Ca1 Nb2 O8 Zr1 (space group No. 119) was studied in rSCAN, where its theoretical direct gap Eg,dir equals 3.653 eV.
Sc2CuAl3 (space group P3m1) was studied in PET-OMAD-S (machine-learned potential), where its cell volume per atom equals 17 A^3/atom.
Within HSE06 hybrid DFT, Au1 Cr2 Ni1 (space group No. 123) (under uniaxial strain of -1.2% in the [110] direction) (remark: doubtful) is found to have a cell volume per atom of 15 A^3/atom.
Within r2SCAN meta-GGA, MnP-type PdSi (space group No. 62) (under uniaxial strain of +2.25% in the [010] direction) is found to have a longest Pd–neighbour distance in the first coordination sphere of 2.914 angstrom and a mean transverse strain ε_trans of -0.783 %.
Within DFT (PBEsol), RuCu3Ga5 (space group I-4m2) (at 5 GPa) (remark: doubtful) is found to have a DOS within ~0.2 eV of EF of 0.422 states/eV per atom.
Gd1 H1 O1 (space group No. 166) was studied in DFT (PBEsol), where its formation energy per atom equals -2.3 eV per atom.
Within r2SCAN meta-GGA, C3 Hf1 Ti1 W2 (space group No. 8) is found to have a mass density of 12.48 g/cm³, an average nearest-neighbor distance of 2.118 angstrom, a unit cell dimension a of 10.37 angstrom, a lattice parameter b of 3.114 angstrom, a unit cell dimension c of 5.333 angstrom and a β angle of the conventional unit cell of 103.0 °.
Within r²SCAN+D3(BJ), Co2S (space group Cmcm) (at 6 GPa) is found to have a longest S–neighbour distance in the first coordination sphere of 2.144 angstrom and a volume strain εV of -7.106 %.
Within B3LYP, Mg1 Pb1 Se3 Zn1 (space group No. 156) (keeping the PbCdZnSe3 lattice) is found to have a theoretical direct gap Eg,dir of 2.543 eV.
Al1 Ge1 Ir2 Mn2 Ti2 (space group No. 115) was studied in HSE06 hybrid DFT, where its magnetic moment equals 0.1 Bohr magnetons per atom.
Ag3 Al1 Ba3 Cd2 Ge6 (space group No. 22) was studied in WC, where its theoretical bandgap energy equals 0.0 eV.
Ag1 Br5 Mg2 (space group No. 63) was studied in PET-MAD-S 1.6 (machine-learned potential), where its cell volume per atom equals 28 A^3/atom.
Within DFT (PBEsol), F6 Mg1 Sn1 (space group No. 149) is found to have a C33 of 109.5 GPa, a C44 of 49.89 GPa, a Poisson's ratio νH in the Hill approximation of 0.222, an isotropic aggregate VP of 4.681 km s⁻¹, a S-wave velocity of the polycrystalline material of 2.797 km s⁻¹ and an elastic Debye temperature θD of 395.9 K.
Fe2Mn (space group C2/m) (+1.5% uniaxial strain along [010]) was studied in DFT (PBEsol), where its cell volume per atom equals 10 A^3/atom.
Heusler TiCu2Al (biaxially strained by -1.2% in the (111) plane) was studied in EAM (force field), where its ΔE vs. the undeformed cell equals 2.258 meV/atom and its avg. in-plane stress (+ = tension) equals -2.123 GPa.
Within r2SCAN meta-GGA, Ag4 Au3 Sr2 (space group No. 69) (under uniaxial strain of +0.75% in the [001] direction) is found to have a cell volume per atom of 22 A^3/atom.
Within DFT (PBEsol), Co1 In1 S2 (space group No. 166) (keeping the AuCoS2 lattice) is found to have a K0 of 140 GPa.
As1 Cd1 O1 Y1 (space group No. 129) was studied in HSE06 hybrid DFT, where its theoretical direct gap Eg,dir equals 1.559 eV and its hole conductivity effective mass (directional harmonic mean) equals 0.386 m₀.
Within RS-DDH, Cs2 F1 Ga1 H4 (space group No. 123) is found to have a theoretical bandgap energy of 3.0 eV.
Within r2SCAN meta-GGA, WMn2Ge (space group P4/mmm) is found to have an optical reflectance for 589 nm light of 62.64 %, a refractive index at 193 nm of 1.599 and an optical constant k at λ = 193 nm of 3.006.
Within DFT (PBEsol), Ge1 Ra2 Si1 Sr2 (space group No. 115) is found to have a G_VRH of 10.66 GPa, an aggregate Young's modulus Y (VRH) of 27.71 GPa, a C11 of 36.62 GPa, a C12 of 22.61 GPa, a C13 of 9.89 GPa and a C33 of 49.83 GPa.
FeCo3B4 (space group Pm) (-2.25% uniaxial strain along [010]) was studied in OFR2, where its DOS within ~0.2 eV of EF equals 0.437 states/eV per atom, its DOS spin polarization near EF equals -40.56 % and its maximum spin magnetic moment on a single atom equals 1.123 Bohr magnetons.
Within PET-OMat-S (machine-learned potential), TiAl3-type Pd3In (biaxially strained by -1% in the (001) plane) is found to have a ΔE vs. the undeformed cell of 1.046 meV/atom and an avg. in-plane stress (+ = tension) of -0.997 GPa.
Within OFR2, Bi1 Hg1 Li1 (space group No. 63) is found to have a DOS within ~0.2 eV of EF of 0.403 states/eV per atom.
Ag1 Nb1 O6 W1 (space group No. 113) was studied in MN15-L (remark: doubtful), where its hole conductivity effective mass (directional harmonic mean) equals 3.965 m₀.
Within DFT (PBEsol), CsRb2Au3Sb2 (space group R-3m) (remark: without LO-TO splitting) is found to have a highest phonon wavenumber at q = 0 (without LO–TO splitting) of 189 cm⁻¹.
Within PET-OMat-S (machine-learned potential), Fe2 Hf3 Ni1 (space group No. 139) (ordered I4/mmm structure with 67% unlike-atom pairs) is found to have a S-wave velocity of the polycrystalline material of 2.159 km s⁻¹ and an elastic Debye temperature θD of 288.4 K.
Within EAM (force field), Pt2 Ta1 (space group No. 227) is found to have a cell volume per atom of 17 A^3/atom. When Pt2 Ta1 (Cmcm) is measured, the volume is 15.90 Å³/atom (diffraction).
Within r2SCAN meta-GGA, CdMnAu2 (space group Fm-3m) is found to have a min. optical phonon freq. at Γ (imag. as negative) of 76.66 cm⁻¹.
C1 Cr1 Ga1 V1 (space group No. 164) was studied in r2SCAN meta-GGA, where its DOS within ~0.4 eV of EF equals 0.642 states/eV per atom and its energy relative to the P63mc ordering equals -5.049 meV/atom.
Within MACE-MPA-0 (machine-learned potential), Al4 Cr1 Pt2 (space group No. 166) is found to have a formation energy per atom of -0.8 eV per atom.
PbCdSe2 (space group P3m1) (at 4 GPa) was studied in r2SCAN meta-GGA, where its hole conductivity effective mass (directional harmonic mean) equals 0.840 m₀.